formula & symmetry & experiment & functional & remark & result \\
\hline
hexagonal Ni$_{2}$In & - & - & PBEsol & - & formation energy -0.05 eV/atom \\
anatase-type ZrO$_{2}$ & - & ZrO2 (P21/c): volume 11.73 Å³/atom (298 K, diffraction) & PBEsol & - & cell volume per atom 14.2 A^3/atom \\
C$_{14}$N$_{2}$H$_{6}$TeSe & P1 & - & HSE06+D3(BJ) & doubtful: the cell isn't fully relaxed & calculated lowest direct bandgap 2.285 eV; m$_{h}$* (harmonic average over directions) 0.504 mₑ \\
Co3 Ni1 & I4/mmm & - & PBEsol & - & formation energy 0.00 eV/atom \\